First-principles data

4H-CSi, neutral C on the Si site (site 2 of 2), under -0.75% of biaxial strain in the (0001) plane, 32-atom cell, C-rich by DFT (PBE) -> formation enthalpy 3.09 eV
cinnabar (HgS), substitutional Se impurity at the S site, 1 in 12 by PBE+D3(BJ) -> energy of substitution 0.13 eV
monoclinic CdPbSe2SnTe (Cm, no. 8) by PET-OMat-S (machine-learned potential) -> compression modulus 18 GPa
orthorhombic AsBiGaIn (Pmm2, no. 25), neutral In on the Bi site, under +2.4% of biaxial strain in the (100) plane ({100} on the underlying tetragonal axes), 32-atom cell, from the pure elements by DFT (PBE) -> formation enthalpy 0.22 eV
tetragonal Ta2Zr (I4/mmm, no. 139), (100) surface, 6.7 Å film by EAM (force field) -> specific surface energy 2.15 J m⁻²
cubic Co2HfSc (Fm-3m, no. 225), (110) surface, 6.7 Å film by PET-OMat-S (machine-learned potential) -> specific surface energy 1.65 J m⁻²
rhombohedral Ga2NP (R3m, no. 160), (11-20) surface, 7.1 Å film by DFT (PBE) -> E_vac − E_VBM 5.31 eV
rhombohedral Sb2Sn2Te5 (R3m, no. 160) by r2SCAN+rVV10 -> formation energy -0.18 eV per atom
stolzite (O4PbW), (001) surface, 12.3 Å film by r2SCAN+SOC (remark: doubtful: it includes the strain energy of another functional's geometry) -> specific surface energy 0.34 J m⁻²
tetragonal CeCu2GeSi (I4mm, no. 107) by DFT (r2SCAN) -> near-Fermi-level density of states (DOS, window half-width ≈ 0.4 eV) 0.494 states/eV per atom, spin polarization ratio near the Fermi energy 50.19 %, largest local magnetic moment (spin contribution) 0.831 Bohr magnetons
AlGa3P2As2 (Fmm2) by GFN1-xTB (tight binding) -> atomic volume 22.7 Å³/atom
B2 LiMg by DFT-LDA -> atomic volume 18.9 Å³/atom
orthorhombic O6SbSr2V (Amm2, no. 38) by DFT (r2SCAN) -> near-Fermi-level density of states (DOS, window half-width ≈ 0.4 eV) 0.170 states/eV per atom, spin polarization ratio near the Fermi energy 75.19 %, largest local magnetic moment (spin contribution) 0.526 Bohr magnetons
tetragonal GeHfV (I4/mmm, no. 139), (001) surface, 7.2 Å film by DFT (PBE) -> avg. NN distance r_NN 2.647 angstrom, slab thickness between the outermost nuclei 4.509 angstrom, minimum nearest-neighbour distance 2.633 angstrom
monoclinic GeN2OSi (Cc, no. 9), (010) surface, 8.4 Å film by DFT-LDA -> avg. NN distance r_NN 1.682 angstrom, slab thickness between the outermost nuclei 7.080 angstrom, minimum nearest-neighbour distance 1.614 angstrom
monoclinic ordered Mg0.5Zn0.5O (Cm, no. 8), substitutional Ga impurity at the Zn site, under -1.5% of biaxial strain in the (10-10) plane ({211} on the underlying cubic axes), 1 in 9 by DFT (PBEsol) -> calculated largest spacing between adjacent energy levels near the Fermi level 1.519 eV, calculated energy separation between the highest filled and lowest empty states 0.000 eV [measured: Mg0.5Zn0.5O (alloy): band gap 4.5 eV (film, metastable solid solution)]
orthorhombic HfS4Sn (Imma, no. 74) by PET-MAD-S 1.6 (machine-learned potential) -> compression modulus 44 GPa
rhombohedral C2TaV (R-3m, no. 166), (11-20) surface, 7.7 Å film by DFT (PBE) -> vacuum work function 4.05 eV
t-O2Zr, (100) surface, 5.4 Å film by DFT (PBEsol) -> calculated VBM–CBM gap 2.63 eV [measured: bulk O2Zr (tetragonal, P42/nmc): band gap 5.8 eV]
monoclinic Hf2S6Zr (C2/m, no. 12), atomically thin sheet, 2 layers by DFT-LDA -> E_vac − E_VBM 6.50 eV
MnSe (P-3m1), neutral O interstitial, 36-atom cell, Se-rich by DFT-LDA (remark: doubtful: it includes the strain energy of another functional's geometry) -> formation enthalpy -0.84 eV
InB2N3 (P63/mcm) by DFT-LDA (remark: doubtful: it includes the strain energy of another functional's geometry) -> formation energy -0.72 eV per atom
rhombohedral Sb2Te3 (R-3m, no. 166), atomically thin sheet, 2 layers by DFT (r2SCAN) -> E_vac − E_CBM 4.16 eV
ferroelectric orthorhombic HfO2, (010) surface, 5.0 Å film by DFT (PBE) -> specific surface energy 1.57 J m⁻²
trigonal AlBiV (P3112, no. 151) by SevenNet-0 (machine-learned potential) -> compression modulus 65 GPa
ordered In0.5Al0.5N, (010)-oriented film, about 12 Å thick (on the ordered crystal's own axes), with Y for the outermost In by DFT (PBE) -> calculated VBM–CBM gap 0.92 eV
monoclinic ordered Hf0.4Zr0.6S2 (C2/m, no. 12), atomically thin sheet, 1 layer by r2SCAN+D3(BJ) -> E_vac − E_VBM 6.75 eV
Rh2O3(II)-type Al2O3, (100) surface, 10.6 Å film by DFT (PBE) -> calculated VBM–CBM gap 3.94 eV [measured: bulk Al2O3 (phase not stated): band gap 8.7 eV]
Ba2MnSnO6 (P-3m1) by SevenNet-l3i5 (machine-learned potential) -> atomic volume 16.1 Å³/atom
MnTiO3 (R3c) by LDA+U -> largest local magnetic moment (spin contribution) 4.470 Bohr magnetons [measured: ordered moment 3.9 μB (for Mn, 2 K, neutron diffraction)]
orthorhombic ordered Sc0.5In0.5N (Pmmn, no. 59), (010) surface, 6.8 Å film by PET-MAD-S 1.6 (machine-learned potential) -> specific surface energy 1.13 J m⁻²
hexagonal ordered GaSe0.5S0.5 (P63mc, no. 186), under -1.5% of biaxial strain in the (0001) plane by PBE+D3(BJ) -> lattice parameter a 3.625 angstrom, c lattice constant 15.79 angstrom